Simulation summary

Al₄TeSe₂S [P3m1, No. 156], +1.5% shear strain between [1-100] and [11-20] by HSE06 -> computed E_g 1.07 eV
monoclinic Ag₂CO₃, -1.6% uniaxial strain along [010] by PBEsol -> m_e* 0.82 mₑ
Ba₄AlSn₃ [Pmm2, No. 25], +2.4% biaxial strain in the (001) plane by PBE -> maximum distance from Sn to its first-shell neighbors 3.020 Å, ε_⊥ (normal to the (001) plane) -1.633 %
ordered In₀.₅Al₀.₅N [P3m1, No. 156] by PBE -> density 5.319 g/cc, average nearest-neighbor distance 1.967 Å, cell length a 3.336 Å, unit-cell parameter c 5.499 Å, mean distance d_avg of the 4 nearest atoms from the In site 2.137 Å
Sn₄AsF₄Cl [Cm, No. 8] by HSE06 -> computed direct gap E_g,dir 1.093 eV
elpasolite Rb₂NaInF₆ by PBEsol -> average volume per atom 16.4 Å³/atom
Sr2HfSnO6 [I4/m] by PBE -> formation energy per atom -2.77 eV atom⁻¹
double perovskite Sr₂CuWO₆, +1.5% uniaxial strain along [100] by PBE -> total magnetic moment per atom 0.10 μB/atom
ordered In₀.₅Ga₀.₅O [R3m, No. 160] by r2SCAN -> average DOS within approximately ±0.2 eV of the Fermi level 0.106 states/eV per atom
BiGaSe2Te [Cm] by LDA (remark: doubtful: it includes the strain energy of another functional's geometry) -> formation energy per atom -0.31 eV atom⁻¹
CaCdF₄ [Cmmm, No. 65] by SevenNet-l3i5 (machine-learned potential) -> G_H 21.79 GPa, VRH Young's modulus 59.25 GPa
SnPb₃Se₃Te [Pm, No. 6] by rev-vdW-DF2 -> formation energy per atom -0.48 eV atom⁻¹
Li2ZrWO6 [R3] by vdW-DF-cx -> harmonic average of the effective mass of holes over crystal directions 2.250 mₑ
NbMnSi [P-62m, No. 189], +3% biaxial strain in the (0001) plane by PBEsol -> ε_⊥ (normal to the (0001) plane) -3.984 %
C [Fd-3m, No. 227] by PBE -> cell length a 3.573 Å, density 3.497 g/cc, average nearest-neighbor distance 1.547 Å, d_min(C–first shell) 1.547 Å, maximum distance from C to its first-shell neighbors 1.547 Å; vs lab value: a = 3.567 Å (diamond, 298 K, natural specimen, X-ray diffraction), density 3.5 g/cm³ (diamond, CVD)
Nb2SSe2Te [P3m1] by vdW-DF-C09 -> average DOS within approximately ±0.2 eV of the Fermi level 1.065 states/eV per atom
Fe₄Co [Fmmm, No. 69], +4.5% shear strain between [100] and [010] by PBEsol -> total magnetic moment per atom 2.19 μB/atom
rock-salt ZnS by rev-vdW-DF2 (remark: doubtful; without LO-TO splitting) -> highest Γ-point phonon frequency 93 cm^-1; vs lab value: ZnS (F-43m): highest zone-centre phonon 277.5 cm⁻¹ (16 K, Raman scattering)
ordered W₀.₅Mo₀.₅N [Pmm2, No. 25], +0.75% uniaxial strain along [010] by r2SCAN -> cell length a 2.854 Å, lattice parameter b 2.895 Å, unit-cell parameter c 4.953 Å, density 12.49 g/cc, average nearest-neighbor distance 2.174 Å, d_min(W–first shell) 2.156 Å
ordered PtSe₀.₅Te₁.₅ [P-1, No. 2] by rev-vdW-DF2 -> formation energy per atom -0.32 eV atom⁻¹
CaAl₂HfO₆ [Imm2, No. 44], -1.2% uniaxial strain along [100] by PET-OMAD-S (machine-learned potential) -> average volume per atom 9.8 Å³/atom
HfZr₄CN₄ [Imm2, No. 44] by PBEsol -> average volume per atom 11.9 Å³/atom
Ti2NbN3 [I4/mmm], +2.25% biaxial strain in the (001) plane by PBEsol -> average volume per atom 10.1 Å³/atom
ordered Nb₀.₇₅Ta₀.₂₅O₂ [C222, No. 21], at 4 GPa by PET-OMAD-S (machine-learned potential) -> average volume per atom 11.5 Å³/atom